Simulation summary

C2Br3N [No. 36], at 3 GPa by TASK → calculated band gap 3.44 eV
InFe7N2 [No. 225], +1.5% biaxial strain in the (001) plane, other dimensions held by HSE06 (remark: doubtful) → net moment 1.86 μB per atom
SnFe2La [No. 194] by r²SCAN (remark: doubtful) → volume 22.2 Å³ per atom
Hg2U [No. 191] by HISS → net moment 1.12 μB per atom
PbSnO3 [I4/mcm], -0.75% biaxial strain in the (001) plane by PET-MAD-S 1.6 (machine-learned potential) → energy relative to the unstrained cell 1.219 meV/atom, mean in-plane stress, positive in tension -1.938 GPa
PdTa [No. 129] by HISS → density of states within about 0.2 eV of the Fermi level 0.330 states/eV per atom, mean Fermi velocity 6.476 10⁵ m/s, shear modulus (Hill average) 97.80 GPa, Young's modulus (Hill average) 257.4 GPa, elastic constant C11 317.4 GPa, elastic constant C12 218.5 GPa
Al3Ga3P4Sb2 [No. 156] by PBEsol+SOC → energy of formation -0.27 eV per atom
Hg6S4SeTe [No. 156] by Stillinger-Weber (force field) → volume 26.8 Å³ per atom
FeNi [No. 221] by LDA → density of states within about 0.2 eV of the Fermi level 1.558 states/eV per atom, spin polarisation near the Fermi level -84.05 %, largest spin moment on one atom 2.566 μB [measured: FeNi (alloy, Fm-3m): ordered moment 2.6 μB (for Fe, neutron diffuse scattering)]
trimanganese silicide [No. 194], spins parallel by r²SCAN (remark: doubtful) → volume 13.0 Å³ per atom [measured: Mn3Si (Fm-3m): volume 11.67 Å³/atom (diffraction)]
Ga2Zn2YLa [No. 164] by SevenNet-l3i5 (machine-learned potential) → lowest optical phonon at the zone centre (negative if imaginary) 20.00 cm⁻¹
LiYI4 [P21/m] by rev-vdW-DF2 → energy relative to the P2/m order 72.19 meV/atom
monoclinic aluminium niobate [No. 12], -0.8% uniaxial strain along [010] by GGA-PBEsol → calculated band gap 3.58 eV
TiPbBa2O6 [No. 225], +3% biaxial strain in the (001) plane, other dimensions held by vdW-DF-C09 → hole mass (harmonic mean over directions) 1.289 m_e, energy relative to the unstrained cell 25.02 meV/atom, mean in-plane stress, positive in tension 8.682 GPa
ZrICl [No. 2] by LDA (remark: doubtful: it includes the strain energy of another functional's geometry) → energy relative to the C2/m order 0.171 meV/atom
LuSbO4 [No. 14], on the lattice of LuBiO4 by GGA-PBEsol → shear modulus (Hill average) 38.39 GPa, Young's modulus (Hill average) 102.2 GPa, Poisson's ratio (Hill average) 0.331, longitudinal speed of sound in a polycrystal 4.431 km/s, transverse speed of sound in a polycrystal 2.230 km/s
In2Al4As5Bi [No. 156], -1.5% biaxial strain in the (0001) plane by r²SCAN → calculated band gap 0.19 eV
AuAgCs6O2 [No. 187] by GGA-PBEsol → shear modulus (Hill average) 3.57 GPa, Young's modulus (Hill average) 9.49 GPa, elastic constant C11 18.44 GPa, elastic constant C12 5.56 GPa, elastic constant C13 2.45 GPa
C18Cl12 [No. 15] by PET-MAD-S 1.6+D3(BJ) (machine-learned potential) → volume 18.6 Å³ per atom
Bi2As2Se3Te3 [R3m] by r2SCAN+rVV10 → energy of formation -0.16 eV per atom
HfZrSi2As2 [P4mm] by PET-OMAD-S (machine-learned potential) → volume 17.5 Å³ per atom
ZnPd4Co [No. 123], at 6 GPa by GGA-PBEsol → change in volume -2.851 %
SnInAu [No. 160] by r²SCAN → volume 24.4 Å³ per atom
Al4MgSr [No. 191], on the lattice of SrMgGa4 by rSCAN → calculated band gap 0.00 eV